Calculated properties

1. Ca$_2$H$_3$I in P$\bar{3}$m1, No. 164: r²SCAN+rVV10 pressure dependence of the mean index of refraction d⟨n⟩/dP 13.88 10⁻³ per GPa, max. stress optical coefficient (SOC) 18.9 per TPa, largest longitudinal-mode acousto-optic figure of merit 10.78 10⁻¹⁵ s³/kg, largest Brillouin scattering figure of merit n⁷p²/ρv 465 10⁻⁹ m² s/kg
2. MgGeN$_2$ (magnesium germanium nitride) in Pmc2$_1$, No. 26: DFT-HSE06 theoretical E$_{gap}$ 3.42 eV [experiment: MgGeN2 (Pna21): band gap 4.28 eV (film, optical transmittance)]
3. HgBa in Pm$\bar{3}$m, No. 221: r²SCAN+rVV10 E$_f$ -0.60 eV/atom
4. RhThC$_2$ in Amm2, No. 38: DFT-r2SCAN density 10.25 g/cm3, E$_{hull}$ (compound itself excluded from the hull) 120 meV per atom, energy of cohesion 7.03 eV/atom, DOS(E$_F$) 0.44 per eV per atom
5. ThSiTe in I4/mmm, No. 139: rev-vdW-DF2 density 8.12 g/cm3, DOS(E$_F$) 0.24 per eV per atom [experiment: ThSiTe (tetragonal, P4/nmm): density 7.97 g/cm³ (powder, directly measured)]
6. LaNi$_2$B$_2$C (lanthanum nickel borocarbide) in I4/mmm, No. 139: DFT-r2SCAN r2SCAN electron-phonon resistivity at 300 K in the lowest-resistivity direction 14.64 uOhm cm, r2SCAN electrical resistivity anisotropy ratio (max/min) 1.68, r2SCAN electron-phonon resistivity at 77 K in the Ziman approximation 2.05 uOhm cm, temperature coefficient of the phonon-limited resistivity at 300 K in r2SCAN 0.411 % per K, electron transport lifetime τ$_{tr}$ at 300 K (Drude model, r2SCAN) 13.8 fs, r2SCAN plasma frequency 4.58 eV
7. Hg3SbO2F6 in R-3m: r²SCAN+rVV10, for the best-conducting or the mean polarisation photon energy at which the interband ε$_2$ reaches 1 for the best-conducting or the mean polarization 3.94 eV, lowest plasmon excitation energy (polarization-averaged or polarized along the best-conducting direction) 1.69 eV
8. kyawthuite (BiSbO4) in C2/c: DFT-r2SCAN high-frequency dielectric constant 4.95, minimum optical vibrational frequency 59 1/cm, highest Γ-point phonon frequency including LO–TO splitting 774 1/cm
9. Cs$_2$GeBrCl$_3$ in Cm, No. 8: r²SCAN+rVV10 total magnetic moment per atom 0.00 μB/atom
10. CsI$_3$ (caesium triiodide) in R$\bar{3}$m, No. 166: DFT-PBE density 4.10 g/cm3, E$_{hull}$ (compound itself excluded from the hull) 34 meV per atom, energy of cohesion 1.97 eV/atom [experiment: CsI3 (orthorhombic, Pnma): density 4.47 g/cm³ (298 K)]
11. CdRbAs$_3$O$_6$ in Ama2, No. 40: DFT-r2SCAN atomic volume 18.2 A^3/atom
12. ScAuBeS$_3$ in P$\bar{3}$m1, No. 164: DFT-HSE06 theoretical E$_{gap}$ 1.91 eV
13. Ti$_2$Ba$_2$SiO$_8$ in Pc, No. 7: PBE0 theoretical E$_{gap}$ 6.34 eV
14. Ba4Ge in Pm-3m: r²SCAN, for the best-conducting or the mean polarisation (remark: above a zero of ε1 at 0.19 eV that is too damped to count) lowest plasmon excitation energy (polarization-averaged or polarized along the best-conducting direction) 3.66 eV
15. BiInTl in Imm2, No. 44: DFT-r2SCAN total magnetic moment per atom 0.00 μB/atom
16. OsCaH$_8$ in P422, No. 89: DFT-r2SCAN E$_f$ -0.16 eV/atom